{"compound": "InGa2B3As6", "space_group": "P3m1", "method": "PET-OMat-S (machine-learned potential)", "volume [Å³ per atom]": 19.3}
{"compound": "Pt-Ti compound PtTi", "space_group": "C2/m", "experiment": "PtTi (Pm-3m): volume = 16.26 Å³/atom (diffraction)", "method": "EAM (force field)", "volume [Å³ per atom]": 16.1}
{"compound": "thallium calcium lead bromide (Tl2CaPbBr6)", "space_group": "Fm-3m", "method": "HSE06", "volume [Å³ per atom]": 39.2}
{"compound": "AgSmO2", "space_group": "R-3m", "method": "PBEsol", "volume [Å³ per atom]": 14.1}